With PBEsol, we obtain for YNiC₂ [Amm2] a DOS near EF (about ±0.2 eV) of 0.322 states/eV per atom and a mean Fermi velocity ⟨vF⟩ of 3.527 10⁵ m/s.
Calculations on NbMoS₃Se [P3m1] with LDA yield a DOS near EF (about ±0.2 eV) of 0.460 states/eV per atom.
Calculations on CoCuAl4 [P4/mmm] with PBE yield a DOS near EF (about ±0.2 eV) of 0.503 states/eV per atom.
Measurements on RuAl (Pm-3m) find a shear modulus of 106 GPa (polycrystal, experimental column of Table 8) and a Young's modulus of 267 GPa (B2). With PBEsol, we obtain for B2 RuAl a DOS near EF (about ±0.2 eV) of 0.773 states/eV per atom, a mean Fermi velocity ⟨vF⟩ of 5.687 10⁵ m/s, a VRH shear modulus G of 116.9 GPa, an E_Hill of 298.0 GPa, an elastic tensor component C11 of 342.1 GPa and an elastic tensor component C12 of 159.8 GPa.
With LDA, we obtain for CuPt-ordered In2AsSb [R3m] (-0.8% biaxial strain in the (11-20) plane) (remark: doubtful) a DOS near EF (about ±0.2 eV) of 0.028 states/eV per atom.
Calculations on Ru (under 8 GPa) with r²SCAN yield a DOS near EF (about ±0.2 eV) of 0.732 states/eV per atom and a mean Fermi velocity ⟨vF⟩ of 7.350 10⁵ m/s.
Calculations on Pb₂NbSnO₆ [P4/mmm] with SCAN (remark: doubtful: the k-mesh, or the interpolation on it, may be too coarse) yield a DOS near EF (about ±0.2 eV) of 0.342 states/eV per atom.
With r²SCAN, we obtain for 2H-NbSe₂ (+1% (0001) biaxial strain) a DOS near EF (about ±0.2 eV) of 0.909 states/eV per atom.
With PBEsol, we obtain for rock-salt InP [Fm-3m] a DOS near EF (about ±0.2 eV) of 0.529 states/eV per atom and a mean Fermi velocity ⟨vF⟩ of 7.455 10⁵ m/s.
Calculations on Bi2RuAlO6 [R-3] with RPBE yield a DOS near EF (about ±0.2 eV) of 0.432 states/eV per atom, a spin polarisation of the electronic states near the Fermi level of -89.65 % and a largest on-site spin moment of 0.697 Bohr magnetons.
Calculations on SrHg₂PAs [P4mm] with r²SCAN (remark: doubtful) yield a DOS near EF (about ±0.2 eV) of 0.073 states/eV per atom.
Calculations on WVS₂Se₂ [P3m1] (+1.2% (0001) biaxial strain) with LDA yield a DOS near EF (about ±0.2 eV) of 0.482 states/eV per atom, a spin polarisation of the electronic states near the Fermi level of -20.56 % and a largest on-site spin moment of 0.408 Bohr magnetons.